Simulation summary

Q: What does GGA-PBEsol give for Co2Pt5Ni3 (space group C2/m, #12)?
A: The bulk modulus is 253 GPa.

Task: estimate the MACE-MPA-0 (machine-learned potential) result for Y5Ag (space group P4/mmm, #123).
Answer: bulk modulus 44 GPa

Q: What does r²SCAN give for magnesium aluminate (space group Cmcm, #63)?
A: The bulk modulus is 221 GPa.
As measured, it has a bulk modulus of 219 GPa (powder, synchrotron X-ray diffraction in a diamond anvil cell).

Q: What does EAM (force field) give for TiCu2Ag6 (space group Immm, #71)?
A: The bulk modulus is 115 GPa.

Q: What does GGA-PBEsol give for K2NaInI4 (space group P2/m, #10)?
A: The bulk modulus is 15 GPa.

Q: What does GGA-PBEsol give for CrMn2Ga (space group P4/mmm) (remark: doubtful)?
A: The bulk modulus is 228 GPa.

Q: What does GGA-PBEsol give for MgAg3Ga3 (space group R-3m, #166)?
A: The bulk modulus is 73 GPa.

Q: What does N12 give for Tl2HgSe2 (space group Pbam)?
A: The bulk modulus is 12 GPa.

Task: estimate the PET-OMat-S (machine-learned potential) result for C40 TaGe2 (space group P6422).
Answer: bulk modulus 152 GPa

Q: What does r²SCAN give for Rb2KNaPb4Sb4 (space group Cm, #8)?
A: The bulk modulus is 20 GPa.

Q: What does MACE-MPA-0 (machine-learned potential) give for Hf2Mn3Ge4 (space group Fmmm, #69)?
A: The bulk modulus is 127 GPa.

Task: estimate the GGA-PBEsol result for CdHgZn2Te4 (space group P-4m2, #115).
Answer: bulk modulus 46 GPa

Q: What does GGA-PBEsol give for Co4In4Sn2BiSb (space group Pm)?
A: The bulk modulus is 99 GPa.

Q: What does GGA-PBEsol give for Pd6CuZn2 (space group Fmmm, #69)?
A: The bulk modulus is 183 GPa.

Q: What does r²SCAN give for Mg2MnCoNi4N2 (space group I4/mmm, #139) (remark: not the ground state; doubtful: two programs disagree under PBEsol)?
A: The bulk modulus is 170 GPa.

Task: estimate the GGA-PBEsol result for Mg4ZrAg5 (space group P4/mmm, #123).
Answer: bulk modulus 79 GPa

Task: estimate the HSE06+D3(BJ) result for AtCl3 (space group Cmc21) (remark: doubtful: it relaxed to a cell whose proportions differ from the given one's by over 8%).
Answer: bulk modulus 13 GPa

Task: estimate the PET-MAD-S 1.6 (machine-learned potential) result for Na3Pb2Cl8 (space group P-1, #2).
Answer: bulk modulus 11 GPa

Task: estimate the PET-OMAD-S+D3(BJ) (machine-learned potential) result for In3GaN2As2 (space group Cm, #8).
Answer: bulk modulus 92 GPa

Q: What does GGA-PBEsol give for HfCuGeSi (space group P4/nmm, #129)?
A: The bulk modulus is 140 GPa.

Task: estimate the PET-OMat-S (machine-learned potential) result for V2Ru (space group P-3m1, #164).
Answer: bulk modulus 222 GPa

Q: What does r²SCAN give for Cd5PbS6 (space group C2/m)?
A: The bulk modulus is 76 GPa.

Task: estimate the r²SCAN result for Pd4Cu3In2 (space group C2/m, #12).
Answer: bulk modulus 151 GPa

Q: What does GGA-PBEsol give for Cr2Pt6B (space group Fm-3m, #225)?
A: The bulk modulus is 239 GPa.

Q: What does SevenNet-0 (machine-learned potential) give for CoNi5 (space group Cmmm, #65)?
A: The bulk modulus is 221 GPa.

Task: estimate the GGA-PBEsol result for Cd2ZnS2Se (space group Cmc2_1, #36).
Answer: bulk modulus 63 GPa

Task: estimate the GGA-PBEsol result for Mg6S5Se (space group C2/m, #12).
Answer: bulk modulus 75 GPa

Task: estimate the GGA-PBEsol result for CoCu4Al5 (space group C2/m).
Answer: bulk modulus 134 GPa

Q: What does SevenNet-l3i5 (machine-learned potential) give for HfZrTaTiO8 (space group P2)?
A: The bulk modulus is 158 GPa.

Q: What does GGA-PBEsol give for Hg3Zn4Te7 (space group Cm, #8)?
A: The bulk modulus is 46 GPa.

Task: estimate the r²SCAN result for ZrAlNb2C3 (space group Cm).
Answer: bulk modulus 192 GPa

Q: What does PET-OMAD-S (machine-learned potential) give for TiCuSb (space group I4/mmm, #139)?
A: The bulk modulus is 115 GPa.